1. rhombohedral Be3Ni3FeSi in #146: PBEsol atomic volume 9.5 Å³/atom
2. hexagonal Pt2UB in #180: PBE atomic volume 16.8 Å³/atom
3. monoclinic Ni2Ta2SiP in #11: PBE atomic volume 13.3 Å³/atom
4. cubic NiAgK2F6 in #225: r2SCAN atomic volume 14.4 Å³/atom
5. ScFe6Ga6 in Immm: r2SCAN atomic volume 13.8 Å³/atom; vs measured: volume = 13.99 Å³/atom (diffraction)
6. monoclinic AgCrCs4As3 in #11: r2SCAN atomic volume 37.7 Å³/atom
7. FeP in P42/mmc: PBE atomic volume 12.3 Å³/atom; vs measured: FeP (Pna21): volume = 11.65 Å³/atom (diffraction)
8. monoclinic AlTlSi2Te6 in #5: HSEsol atomic volume 37.2 Å³/atom
9. NaCl-type BiHo: PBE atomic volume 31.3 Å³/atom; vs measured: volume = 30.20 Å³/atom (diffraction)
10. hexagonal MnPbCs2F6 in #194: r²SCAN+U atomic volume 20.1 Å³/atom
11. orthorhombic CrBaF4 in #36: r²SCAN+U atomic volume 15.3 Å³/atom
12. tetragonal Ni6Sc2B in #123: r2SCAN atomic volume 11.8 Å³/atom
13. orthorhombic YLaCaO4 in #36: r2SCAN atomic volume 14.8 Å³/atom
14. rhombohedral AuNa4Sb2 in #166: r2SCAN atomic volume 31.1 Å³/atom
15. tetragonal Pd2LaGe2 in #129, ISPIN = 1: r2SCAN atomic volume 19.5 Å³/atom
16. orthorhombic OsO2F in #74: r2SCAN atomic volume 13.1 Å³/atom
17. AgAuHgP2 in Cmcm: r²SCAN+rVV10 atomic volume 21.0 Å³/atom
18. orthorhombic HgLu2F8 in #63: HSE06 atomic volume 16.8 Å³/atom
19. orthorhombic CuLuPbS3 in #63: rev-vdW-DF2 atomic volume 20.8 Å³/atom
20. orthorhombic Mn5Ge3N8 in #17: r2SCAN atomic volume 11.6 Å³/atom
21. orthorhombic CrAlTlF7 in #63: r²SCAN+rVV10 atomic volume 14.0 Å³/atom
22. orthorhombic AuK2P in #63: r²SCAN+rVV10 atomic volume 27.2 Å³/atom; vs measured: volume = 27.90 Å³/atom (diffraction)
23. triclinic MoAlO4 in #2: r²SCAN+U atomic volume 9.9 Å³/atom
24. NiPdSi in P-62m: r2SCAN atomic volume 12.4 Å³/atom
25. KNiSnO4 in C2: r2SCAN atomic volume 14.4 Å³/atom
26. KPtSb in P-6m2: r2SCAN atomic volume 30.2 Å³/atom
27. orthorhombic Mn4Hf2Si3 in #38: r2SCAN atomic volume 14.8 Å³/atom
28. KGeF3 in R-3m: r²SCAN+rVV10 atomic volume 17.7 Å³/atom
29. triclinic ZrFeF6 in #2: r²SCAN+U atomic volume 15.5 Å³/atom
30. rhombohedral Ac3LuTe6 in #167: r²SCAN+D4 atomic volume 35.2 Å³/atom
31. NaBaPO4 in P3m1: HSE06 atomic volume 14.2 Å³/atom
32. Cs2SO4 in P63mc: r²SCAN+rVV10 atomic volume 20.0 Å³/atom; vs measured: Cs2SO4 (Pnma): volume = 20.00 Å³/atom (diffraction)